Calculations on OOsSc3 (Cmcm) with r2SCAN yield an atomic volume of 16.0 Å³ per atom.
Calculations on Ag2AuCl6Mn (P1) with r²SCAN+U+rVV10 yield an atomic volume of 23.4 Å³ per atom.
Calculations on K2PbS2 (P21/c) with r²SCAN+rVV10 yield an atomic volume of 31.2 Å³ per atom.
With r2SCAN, we obtain for HfSb2Ti3 (Pmc21) an atomic volume of 19.5 Å³ per atom.
With r²SCAN+U, we obtain for Ca5Mn8O23Sr3 (Pm) an atomic volume of 11.1 Å³ per atom.
With r2SCAN, we obtain for NiPt6V (P4/mmm) an atomic volume of 14.5 Å³ per atom.
Calculations on CaCuNi2 (R3m) with r2SCAN yield an atomic volume of 16.9 Å³ per atom.
With r²SCAN+rVV10, we obtain for Cl6HKRu (P-1) an atomic volume of 22.6 Å³ per atom.
With r2SCAN, we obtain for CrLiSe4U (Imma) an atomic volume of 24.8 Å³ per atom.
With r2SCAN, we obtain for lithium holmium tetraphosphate (LiHoP4O12) (C2/c) an atomic volume of 12.2 Å³ per atom. In experiments on it, the volume is 12.31 Å³/atom (293 K, diffraction).
With r2SCAN, we obtain for MnPt5Zn4 (P4/mmm) an atomic volume of 14.3 Å³ per atom.
Calculations on CsI6Ta (C2/c) with r²SCAN+rVV10 yield an atomic volume of 40.5 Å³ per atom.